DFT results

wurtzite GaAs (space group P63mc), on the lattice of AlAs | GFN1-xTB (tight binding) (remark: without LO-TO splitting) | highest-frequency Γ mode without LO–TO splitting 265 cm-1 [observed: GaAs (P63mc): highest zone-centre phonon = 267 cm⁻¹ (nanostructure, Raman scattering at room temperature)]
InSe (space group I4/mcm) | HSE06 hybrid DFT | calculated lowest direct band-gap energy E_dir 0.305 eV [observed: InSe (rhombohedral, R3m): smallest direct gap = 1.35 eV]
ordered Ge0.8Si0.2 (space group Imma), -1.5% biaxial strain in the (001) plane | PET-OMat-S (machine-learned potential) | strain energy 3.971 meV atom⁻¹ | average in-plane stress (σxx + σyy)/2 (tensile > 0) -1.881 GPa
Sr2ZrSnO6 (space group P4/mmm) | HSE06@PBE | calculated electronic band gap 4.08 eV
FeSbI (space group Pmn2_1) | DFT (PBEsol) | K0 85 GPa
ZnTe (space group P63mc) | r2SCAN meta-GGA | density ρ 5.603 g/cm³ | average distance from each atom to its closest neighbor 2.646 Å | lattice parameter a 4.318 Å | c 14.17 Å | average distance from the Te site to its 4 nearest neighbors 2.648 Å [observed: ZnTe (F-43m): density = 5.65 g/cm³]
CuAl2-type CrSb2, spins alternating (001) planes | revTPSS | net magnetization 0.00 μB/atom [observed: CrSb2 (I4/mcm): saturation moment per atom = 0.4 μB (saturation moment)]
BiSbSeTe2 (space group R3m) | PBE+D3(BJ) | V/N 30.7 A^3/atom